We ran r2SCANh on tetragonal V2Y2O3S2 (I4/mmm) and found that its volume is 14.8 Å³/atom.
In the lab, AlNa5O4 (Pbca) shows a volume of 13.29 Å³/atom (diffraction). We ran GGA-PBE on orthorhombic AlNa5O4 (Pmmn) and found that its volume is 14.1 Å³/atom.
When HfRhP (Pnma) is calculated with r²SCAN, the volume is 14.9 Å³/atom.
Measurements on Bi2Ge3Te6 (R3m) find a volume of 28.37 Å³/atom (diffraction). We ran r2SCAN+rVV10 on rhombohedral Bi2Ge3Te6 (R3m) and found that its volume is 30.3 Å³/atom.